Computed values

compound; space group; system; method; remark; result; measured
LiZnP; F4̄3m, #216; -; DFT (PBE); -; bulk modulus 64 GPa; -
GeSiO₄; P2₁/c, #14; +2.4% biaxial strain parallel to (010); DFT (PBE); -; mean electron mass 0.31 m_e; -
B2 CoFe; Pm3̄m, #221; -; DFT (PBE); doubtful; "density of states within about 0.2 eV of the Fermi level 0.719 states/eV per atom; spin polarisation near the Fermi level -61.63 %"; -
Zn₂SeTe; R3m, #160; -; rev-vdW-DF2; -; mean electron mass 0.07 m_e; -
BC₂N; Pmm2, #25; -; DFT (LDA); -; calculated band gap 1.74 eV; BC2N (phase not stated): band gap 2.0 eV
Ag₃In₃GaSb; Pm, #6; -; DFT (r2SCAN); -; energy of formation 0.06 eV/atom; -
W₂IrCu; Pmm2, #25; -; DFT (PBE); -; "density of states within about 0.2 eV of the Fermi level 0.665 states/eV per atom; mean Fermi velocity 3.958 10⁵ m/s; shear modulus (Hill average) 109.5 GPa; Young's modulus (Hill average) 290.8 GPa; Drude plasma energy (mean over directions) 4.851 eV; resistivity times mean free path, ρλ (mean over directions) 9.886 10⁻¹⁶ Ω m²"; -
SnSi3C2Ge2; Pm; +3% shear strain between [001] and [010]; GFN1-xTB (tight binding); -; calculated band gap 0.00 eV; -
BaSb₂; Cmmm, #65; -; DFT (PBE); -; "density of states within about 0.2 eV of the Fermi level 0.541 states/eV per atom; mean Fermi velocity 4.655 10⁵ m/s; energy relative to the P21/m structure 80.01 meV/atom"; -
W4SSe7; P3m1; -2% uniaxial strain along [11-20]; PBE+D3(BJ); -; "lattice constant a 3.256 Å; lattice constant c 25.50 Å; density 9.478 g/cm³; mean distance to the nearest neighbour 2.506 Å; shortest distance from Se to its first shell of neighbours 2.523 Å; longest distance from Se to its first shell of neighbours 2.546 Å"; -
cubic CdF₂; -; in the unit cell of CaF₂; PBE0@PBE; -; calculated band gap 5.84 eV; unstrained CdF2 (Fm-3m): band gap 7.8 eV (an indirect gap, at an unstated temperature)
ZrWSn₂S₄; P6̄m2, #187; +2.25% biaxial strain in (0001), no Poisson relaxation; DFT (LDA); -; calculated band gap 0.00 eV; -
argutite (GeO₂); -; under uniaxial strain of +2% in the [100] direction; HSE06+D3(BJ); -; calculated band gap 3.51 eV; unstrained GeO2 (rutile, P42/mnm): band gap 4.68 eV
LiCo₂Sn₆; P4/mbm, #127; -; DFT (PBE); -; net moment 0.00 μB/atom; -
ZnI2; R-3m; on the lattice of NiI2; rev-vdW-DF2; -; calculated smallest direct gap 1.493 eV; unstrained ZnI2 (I41/acd): band gap 4.75 eV
HgZnSe₂; R3m, #160; -; DFT (LDA); -; "lattice constant a 4.111 Å; lattice constant c 20.35 Å; density 7.093 g/cm³; mean distance to the nearest neighbour 2.473 Å"; -